Calculations on monoclinic barium bismuth oxyborate (space group C2/m, No. 12) with PBEsol yield a theoretical band gap of 3.04 eV. Calculations on hexagonal ScPd<sub>2</sub>Ga (space group P6<sub>3</sub>/mmc, No. 194) with r²SCAN yield a density of states within about 0.2 eV of the Fermi level of 0.605 states/eV per atom. Experiment gives BaAg2GeS4 (I-42m) a band gap of 2.02 eV (powder, UV-Vis-NIR diffuse reflectance). With HISS, we obtain for orthorhombic BaAg<sub>2</sub>GeS<sub>4</sub> (space group I222, No. 23) a theoretical band gap of 2.17 eV. With PBEsol, we obtain for hexagonal V<sub>4</sub>GaSiN<sub>2</sub> (space group P-6m2, No. 187) a density of states within about 0.4 eV of the Fermi level of 0.754 states/eV per atom.